Computed values

Q: What does r2SCAN meta-GGA give for CaTiVCoCu in P-3m1?
A: The ΔEf is -0.2 eV per atom.

Q: What does r2SCAN+rVV10 give for GeSbBr8 in P-1, #2?
A: The ΔEf is -0.6 eV per atom.

Q: What does r2SCAN+U give for InAl2TiO6 in R-3?
A: The ΔEf is -3.0 eV per atom.

Task: estimate the r2SCAN+U result for LaCrO3 in Pnma, #62.
Answer: ΔEf -3.2 eV per atom
Experimentally, it has a formation enthalpy of -1536 kJ/mol, or -3.184 eV/atom (298.15 K, from solid-state cell emf measured at 875-1175 K).

Task: estimate the r2SCAN meta-GGA result for BaSr3Pt5 in Pmc2_1, #26.
Answer: ΔEf -0.8 eV per atom

Task: estimate the r2SCAN meta-GGA result for Na4CdNiO3 in P4/mmm, #123.
Answer: ΔEf -1.1 eV per atom

Q: What does r2SCAN+U+rVV10 give for Cu9Si12CO32F6 in P-1, #2?
A: The ΔEf is -2.4 eV per atom.

Q: What does r2SCAN+rVV10 give for Y3CuAs2O2 in P21/c?
A: The ΔEf is -2.3 eV per atom.

Task: estimate the r2SCAN+rVV10 result for MnFeSe2I in P21/m.
Answer: ΔEf -0.6 eV per atom

Task: estimate the r2SCAN meta-GGA result for MnTlAs in P4/nmm.
Answer: ΔEf -0.3 eV per atom

Task: estimate the r2SCAN+rVV10 result for SrC2 in C2/m, #12.
Answer: ΔEf -0.1 eV per atom
In the lab, SrC2 (tetragonal, I4/mmm) shows a formation enthalpy of -84.5 kJ/mol (298 K).

Q: What does r2SCAN meta-GGA give for K3NaNp2O6 in C2/m?
A: The ΔEf is -2.6 eV per atom.